DFT results

Within DFT (PBEsol), Ag2PtSn (F-43m) is found to have a volume of 17.3 Å³/atom.
Within DFT-LDA, CdS (cadmium sulfide) (P3_121) (remark: doubtful) is found to have a volume of 19.2 Å³/atom. In the lab, CdS (F-43m) shows a volume of 24.81 Å³/atom (diffraction).
Within DFT (PBE), InAlPSb (P3m1) is found to have a volume of 28.2 Å³/atom.
Within PET-OMAD-S (machine-learned potential), berthierite (FeSb2S4) (Pnma) (P = 8 GPa) is found to have a volume of 17.2 Å³/atom. Experiment gives FeSb2S4 (Pnma) at ambient pressure a volume of 21.65 Å³/atom (diffraction).
Cu4GaNbO8 (I-4m2) was studied in PET-OMat-S (machine-learned potential), where its volume equals 12.1 Å³/atom.
Within MACE-MPA-0 (machine-learned potential), Mn2PtPdNi4 (Pmmm) is found to have a volume of 12.8 Å³/atom.
Within CHGNet 0.3.0 (machine-learned potential), Bi2RuFeO6 (R3) (-1.6% uniaxial strain along [0001]) is found to have a volume of 13.0 Å³/atom.
NbMoS4 (P-6m2) was studied in GFN1-xTB (tight binding), where its volume equals 17.0 Å³/atom.
CoPd (R-3m) was studied in MACE-MPA-0 (machine-learned potential), where its volume equals 13.5 Å³/atom.
RuGe (P6_3/mmc) was studied in DFT (PBE), where its volume equals 18.9 Å³/atom.
Within DFT (PBEsol), GaAlO3 (R32) (ordering with R32 symmetry, 71% of pairs unlike) is found to have a volume of 9.2 Å³/atom.
PtNiSi2 (Pmn2_1) (under biaxial strain of -1.6% in the (100) plane) was studied in DFT (PBE), where its volume equals 13.7 Å³/atom.
β-germanium nitride (+3% strain applied along the [0001] axis) was studied in DFT (PBE), where its volume equals 13.2 Å³/atom.
Within BLYP, Ti4CN3 (Pm-3m) (P = 5 GPa) is found to have a volume of 9.9 Å³/atom.
C (carbon) (R-3) was studied in CHGNet 0.3.0 (machine-learned potential), where its volume equals 5.7 Å³/atom. In experiments on C (Fd-3m), the volume is 5.67 Å³/atom (diffraction).
Within DFT-LDA, SnHf2MoS8 (P3m1) is found to have a volume of 19.7 Å³/atom.
B2 MgAg (Pm-3m) was studied in WC, where its volume equals 17.8 Å³/atom. As measured, it has a volume of 17.64 Å³/atom (diffraction).
Ti2AgCu (P4mm) was studied in DFT-LDA, where its volume equals 14.6 Å³/atom.
LuGaPAs (Pmm2) was studied in DFT (PBE), where its volume equals 26.8 Å³/atom.
InFeO3 (P6_3/mmc) was studied in PET-OMat-S (machine-learned potential), where its volume equals 12.3 Å³/atom. In experiments on it, the volume is 11.67 Å³/atom (296 K, diffraction).
Bi3InN4 (Pmmm) was studied in MACE-MPA-0 (machine-learned potential), where its volume equals 16.1 Å³/atom.
Within DFT (PBE), Cd2SeTe (P3m1) (under biaxial strain of +1.5% in the (0001) plane) is found to have a volume of 33.8 Å³/atom.
Within PET-OMat-S (machine-learned potential), Ti2RuNiSi2 (P21/m) is found to have a volume of 13.9 Å³/atom.
Hf3N4 (hafnium(IV) nitride) (I-43d) was studied in PET-OMAD-S (machine-learned potential), where its volume equals 15.0 Å³/atom.